Simulation summary

AlCl3 (space group C2/m, No. 12), +1% uniaxial strain along [010]
functional: PBEsol+D3
volume: 21.0 Å³/atom
measured: unstrained AlCl3 (C2/m): volume = 22.09 Å³/atom (diffraction)

GdCo9Ge4 (space group I4/mcm, No. 140)
functional: PBE+U
volume: 13.0 Å³/atom

RuAg (space group Cmmm)
functional: r²SCAN
density of states within about 0.2 eV of the Fermi level: 0.685 states/eV per atom
mean Fermi velocity: 6.268 10⁵ m/s
spin polarisation near the Fermi level: -3.99 %
largest spin moment on one atom: 1.338 μB

Al4P2AsSb (space group P-42m, No. 111), -3.6% uniaxial strain along [110]
functional: GFN1-xTB (tight binding)
lowest optical phonon at the zone centre (negative if imaginary): 40.28 cm⁻¹